{"formula": "molybdenum dioxydibromide (MoO2Br2)", "case": "sheet, +0.5% biaxial strain in its plane", "xc": "optB88-vdW", "ionization potential [eV]": 6.7}
{"formula": "InGaAl2O6", "sg": "R3, no. 146", "case": "-0.5% biaxial strain in the (0001) plane", "xc": "GGA-PBE", "electron effective mass m* [m_e]": 0.30}
{"formula": "MgSiSb2", "sg": "Pna2_1, no. 33", "xc": "HSE06@PBE", "computed energy band gap [eV]": 1.2}
{"formula": "Ta2TiC3", "sg": "P-3m1, no. 164", "case": "-2.25% biaxial strain in the (11-20) plane, other dimensions held", "xc": "SevenNet-l3i5 (machine-learned potential)", "strain energy per atom [meV/atom]": 24.83, "average of the two in-plane principal stresses (tension taken as positive) [GPa]": -16.97}
{"formula": "TaVO5", "sg": "Cm, no. 8", "xc": "GGA-PBEsol", "remark": "doubtful", "electron effective mass m* [m_e]": 2.68}
{"formula": "Ti2SiGe", "sg": "Pmmm", "case": "-1.5% biaxial strain in the (001) plane, other dimensions held", "xc": "GGA-PBE", "DOS within ~0.2 eV of EF [states/eV per atom]": 0.577}
{"formula": "BCT-zinc(II) oxide", "case": "+0.5% biaxial strain in the (001) plane", "xc": "GGA-PBE", "strain energy per atom [meV/atom]": 0.208, "average of the two in-plane principal stresses (tension taken as positive) [GPa]": 0.677}
{"formula": "clinopyroxene magnesium metagermanate", "case": "+2.4% uniaxial strain along [001]", "xc": "GGA-PBE", "hole effective mass (harmonic mean over directions) [m_e]": 2.088}
{"formula": "pyrite-type magnesium ditelluride", "xc": "GGA-PBEsol", "electron effective mass m* [m_e]": 0.41}
{"formula": "CsP2BiSe6", "sg": "P21", "xc": "r²SCAN", "remark": "doubtful: it includes the strain energy of another functional's geometry", "ΔEf [eV per atom]": -0.5}
{"formula": "NiAs-type nickel monotelluride", "xc": "PET-OMat-S (machine-learned potential)", "average volume per atom [Å3/atom]": 18, "experimental value": "volume = 18.45 Å³/atom (diffraction)"}
{"formula": "HfCrGa4", "sg": "Pmmm, no. 47", "xc": "GGA-PBE", "average volume per atom [Å3/atom]": 17}